Computed values

[rVV10] triclinic C12H12Cl4N2Pd (P-1): atomic volume = 11 Å³ per atom; vs measured: volume = 11.74 Å³/atom (193 K, diffraction)
[PBEsol] monoclinic Nb4Ru5Pt (C2/m): atomic volume = 15 Å³ per atom
[MACE-MPA-0 (machine-learned potential)] rhombohedral CuAs2PtO6 (R3): lowest optical-branch frequency at the BZ center (negative for an imaginary mode) = 63.42 cm^-1
[AM05] rhombohedral KTlCa2Br6 (R3), on the lattice of KTlPb2Br6: electron effective mass m* = 0.83 m_e
[PBEsol] orthorhombic Ga6AlN3Sb4 (Imm2): atomic volume = 20 Å³ per atom
[rSCAN] hexagonal ZrGe2 (P6222): calculated bandgap energy = 0.0 eV; vs measured: ZrGe2 (oC12 (ZrSi2), Cmcm): band gap = 0 eV (a metal, no gap)
[HSE06] CoPtAgCu (Pmm2) (remark: without LO-TO splitting): ω_max(Γ) = 213 cm^-1
[WC] tetragonal Pd6PbSb (P4/mmm): calculated bandgap energy = 0.0 eV
[r2SCAN] monoclinic ZnFe2Se4 (C2/m) (remark: doubtful: the cell isn't fully relaxed): ΔEf = -0.3 eV atom⁻¹
[optB88-vdW] monoclinic La3Cu2Sn4 (C2/m): atomic volume = 27 Å³ per atom
[HSE06] cubic ScPtAuAl (F-43m) (remark: without LO-TO splitting): ω_max(Γ) = 261 cm^-1
[SevenNet-l3i5 (machine-learned potential)] orthorhombic Ba2HgSbBi (Cmc21), -0.75% biaxial strain in the (001) plane: atomic volume = 41 Å³ per atom
[SCAN] delafossite AgAlO2 (R-3m): electron effective mass m* = 0.52 m_e
[r2SCAN] orthorhombic Hf4InSn (Cmmm): DOS within ~0.2 eV of EF = 0.430 states/eV per atom
[PBEsol+SOC] hexagonal LuAl2Ga6 (P6/mmm) (remark: doubtful: the k-mesh, or the interpolation on it, may be too coarse): DOS within ~0.2 eV of EF = 0.379 states/eV per atom
[MACE-MPA-0 (machine-learned potential)] Nb2CoTa5 (Imm2): ΔEf = 0.0 eV atom⁻¹
[SCAN+rVV10] rhombohedral Ba2BiCl (R-3m): hole eff. mass (directional harmonic avg.) = 0.514 m_e
[r²SCAN-L] cubic Mg2RuH6 (Fm-3m), at 3 GPa (remark: doubtful): hole eff. mass (directional harmonic avg.) = 7.600 m_e
[SCAN+rVV10] monoclinic Ti2Rh2ZnGa (C2/m): DOS within ~0.2 eV of EF = 0.526 states/eV per atom
[sX-LDA] monoclinic CaPbAl2O5 (Cm): lowest photon energy hν with α ≥ 10 μm⁻¹ = 3.595 eV, 589 nm reflectivity = 14.74 %, refractive index at a wavelength of 589 nm = 2.246, imaginary part of the refractive index at 589 nm = 0.000, refractive index at a wavelength of 193 nm = 2.369, imaginary part of the refractive index at 193 nm = 1.012
[PET-MAD-S 1.6 (machine-learned potential)] tetragonal TaRh2Al (P4/mmm): lowest optical-branch frequency at the BZ center (negative for an imaginary mode) = 109.5 cm^-1
[PET-MAD-S 1.6+D3(BJ) (machine-learned potential)] orthorhombic AgC2N3 (Cmcm) (remark: without LO-TO splitting): ω_max(Γ) = 2330 cm^-1
[r²SCAN+rVV10] CdRuNi2C (P4/mmm), +4.5% uniaxial strain along [100]: DOS within ~0.2 eV of EF = 0.406 states/eV per atom, strain-induced change in total energy = 17.03 meV per atom, σ (uniaxial, tension positive) = 9.812 GPa
[SevenNet-l3i5 (machine-learned potential)] monoclinic TaCr2Mo8 (C2/m) (remark: without LO-TO splitting): ω_max(Γ) = 222 cm^-1